## WS2, sheet, -1% biaxial strain in its plane
DFT-HSE06 results
computed smallest direct gap: 2.419 eV

## RuCoAl2 (space group P4/mmm, No. 123), at p = 9 GPa
PET-OMat-S (machine-learned potential) results
remark: without LO-TO splitting
top optical phonon: 395 cm⁻¹

## grattarolaite (Fe3PO7) (space group R3m), +2.4% biaxial strain in the (0001) plane, other dimensions held
mBJ results
remark: not the ground state
net moment: 1.4 μB per atom

## MnS (space group I-4m2, No. 119)
DFT-PBEsol results
net moment: 0.0 μB per atom

## ordered Ba0.5Sr0.5TiO3 (space group Amm2, No. 38), ε_biax = +3% in the (001) plane
rigid-ion Morse (force field) results
remark: doubtful
volume: 13 Å³ per atom

## Eu3CeO4 (space group Amm2), at 15 GPa
DFT-r2SCAN results
computed band gap: 0.0 eV

## InB2P3 (space group Fmm2)
MACE-MPA-0 (machine-learned potential) results
remark: doubtful: it includes the strain energy of another functional's geometry
energy of formation: 0.3 eV per atom

## zinc blende InN
DFT-PBE results
energy of formation: 0.1 eV per atom
expt.: InN (P63mc): formation enthalpy -4.8 kcal/mol, or -0.104 eV/atom (298 K)

## HfGeO4 (space group I-4m2, No. 119)
WC results
remark: doubtful
hole mass (harmonic mean over directions): 4.029 m_e

## ordered Sc0.8In0.2N (space group Immm, No. 71), ε_biax = -0.75% in the (100) plane
PET-OMat-S+D3(BJ) (machine-learned potential) results
energy relative to the unstrained cell: 1.891 meV/atom
mean in-plane stress, positive in tension: -3.466 GPa

## LuSbN2F2 (space group P-4m2)
PBE+rVV10L results
remark: doubtful
hole mass (harmonic mean over directions): 2.348 m_e

## AuBiH4 (space group Cmmm, No. 65), at p = 1 GPa
LAK results
density of states within about 0.2 eV of the Fermi level: 0.190 states/eV per atom

## PdAu2In3 (space group P3m1, No. 156)
DFT-PBEsol results
volume: 21 Å³ per atom

## MnCoCuPb (space group F-43m, No. 216)
MACE-MPA-0 (machine-learned potential) results
shear modulus (Hill average): 23.83 GPa
Young's modulus (Hill average): 67.13 GPa
elastic constant C11: 131.4 GPa
elastic constant C12: 117.7 GPa
elastic constant C44: 51.08 GPa
Poisson's ratio (Hill average): 0.408

## Al4Ga2PNAs4 (space group C222)
DFT (LDA) results
energy of formation: -0.5 eV per atom

## ordered Al0.75Ga0.25As (space group P3m1, No. 156)
DFT-PBEsol results
density: 4.101 g/cm³
mean distance to the nearest neighbour: 2.453 Å
lattice constant a: 4.001 Å
lattice constant c: 13.15 Å
mean distance from the Al site to its 4 nearest neighbours: 2.456 Å

## ordered Hf0.25Zr0.5Ti0.25O2 (space group C2/m, No. 12)
DFT-PBEsol results
lattice constant a: 9.534 Å
lattice constant b: 6.324 Å
lattice constant c: 4.787 Å
density: 6.176 g/cm³
mean distance to the nearest neighbour: 2.013 Å
β of the conventional cell: 90.19 °

## perovskite RbMnF3 (space group Pm-3m), -4.5% biaxial strain in the (001) plane
DFT-PBEsol results
largest spin moment on one atom: 4.343 μB
mean in-plane stress, positive in tension: -7.687 GPa

## P, isolated sheet
DFT-PBEsol results
electron affinity: 4.2 eV

## ordered Hf0.5Ti0.5O2 (space group P2_12_12, No. 18), [100], [010] shear strain component = +1.5%
DFT-PBEsol results
mean distance to the nearest neighbour: 1.951 Å
shortest distance from O to its first shell of neighbours: 1.888 Å
longest distance from O to its first shell of neighbours: 2.170 Å

## Ba4GaTaO8 (space group C2/m, No. 12), [100] axis strained by +3.6%, remaining dimensions unchanged
HSE06@PBE results
computed smallest direct gap: 5.038 eV

## GeCO4 (space group C2)
HSE06@PBE results
computed band gap: 4.4 eV

## Cd2HgS3 (space group I-4m2, No. 119), ε_biax = -1% in the (001) plane
PET-OMat-S+D3(BJ) (machine-learned potential) results
remark: without LO-TO splitting
top optical phonon: 284 cm⁻¹

## Sc3Ni6Bi2Sb3 (space group Pmmn)
DFT-PBE results
net moment: 0.0 μB per atom

## Zr3Sn3N8 (space group R3, No. 146)
DFT-PBE results
remark: doubtful
hole mass (harmonic mean over directions): 2.706 m_e

## Al2AsSb (space group P-4m2), -1% uniaxial strain along [110]
DFT-HSE06 results
computed smallest direct gap: 1.407 eV

## K2LuAuI6 (space group Fm-3m, No. 225)
DFT-PBEsol results
computed smallest direct gap: 1.267 eV

## LiCaHgAl (space group F-43m, No. 216)
SevenNet-l3i5 (machine-learned potential) results
bulk modulus: 42 GPa

## Ba2ZrTiO6 (space group Fm-3m), +1% uniaxial strain along [110]
DFT-PBEsol results
energy relative to the unstrained cell: 1.096 meV/atom
uniaxial stress, positive in tension: 2.539 GPa

## quartz (SiO2) (space group P3_221, No. 154), ε_biax = -0.5% in the (0001) plane
Tersoff (force field) results
volume: 14 Å³ per atom
expt.: unstrained SiO2 (P3221): volume 13.03 Å³/atom (diffraction)

## NaAgIn2S4 (space group C2/m, No. 12)
MS2 results
remark: doubtful: it includes the strain energy of another functional's geometry
energy of formation: -0.7 eV per atom

## Y2GeO5 (space group C2/c), +1.2% biaxial strain in the (100) plane
PET-OMat-S (machine-learned potential) results
volume: 15 Å³ per atom
expt.: unstrained Y2GeO5 (C2/c): volume 14.09 Å³/atom (300 K, diffraction)